Crystal  Space group  System  lab value  Theory  Remark  Result
Co2AlCu  P-6m2  -  -  EAM (force field)  -  lowest zone-centre optic mode frequency (negative when imaginary) 82.87 cm-1
ordered Hf0.75Zr0.25O2  P-42m  uniaxial strain ε = -2% along [001]  -  GGA-PBEsol  -  calculated bandgap 4.11 eV
La2ScAlO6  C2/m  +3% biaxial strain parallel to (100), zero out-of-plane strain  -  HSE  -  calculated bandgap 5.22 eV
WMo3Te8  Pmm2  +1% biaxial strain in the (010) plane  -  rVV10  -  atomic volume 27.0 A^3/atom
ordered Hf0.5Ti0.5O2  P-4m2  in the unit cell of HfSnO4  -  GGA-PBE  without LO-TO splitting  highest optical phonon frequency at Γ 613 cm-1
CaCoSn2O6  C2/c  -  -  PBE+U  -  heat of formation -2.16 eV/atom
wurtzite AlP  -  P = 1.5 GPa  -  GGA-PBEsol  -  relative volume change -1.655 %
B2 TiCo  Pm-3m  -  formation enthalpy = -82.6 kJ/mol (298 K, direct synthesis calorimetry)  DFT-LDA  doubtful  heat of formation -0.43 eV/atom
Cd4CuGaO6  P2/m  P = 1.5 GPa  -  GGA-PBEsol  -  atomic volume 11.9 A^3/atom
Ta4NbVC4  C2/m  -  -  GGA-PBE  -  DOS near E_F (about ±0.2 eV) 0.375 states/eV per atom
ZrSiC2  P3m1  -  -  MACE-MPA-0+D3(BJ) (machine-learned potential)  -  atomic volume 13.3 A^3/atom
ordered Hf0.25Zr0.75O2  P-4m2  -  -  PW91  -  atomic volume 11.4 A^3/atom
SiSn  R3m  -1% biaxial strain in the (0001) plane  -  GGA-PBEsol  -  hole conductivity effective mass (directional harmonic mean) 0.108 m_0; ΔE vs. the undeformed cell 2.498 meV/atom; mean in-plane stress σ_∥ (positive = tensile) -1.489 GPa
PtMn3  Pm-3m  on the lattice of PtNi3  unstrained PtMn3 (cubic L1_2, Pm-3m): band gap = 0 eV (metallic, no gap)  GGA-PBE  -  calculated bandgap 0.00 eV
3C-SiC  F-43m  ε_biax = +1% in the (111) plane  -  DFT-LDA  -  ΔE vs. the undeformed cell 3.735 meV/atom; mean in-plane stress σ_∥ (positive = tensile) 5.884 GPa
ordered Ge0.875Si0.125  P3m1  uniaxial strain ε = -0.75% along [11-20]  -  r²SCAN  -  ΔE vs. the undeformed cell 0.595 meV/atom; uniaxial tensile stress (negative in compression) -1.107 GPa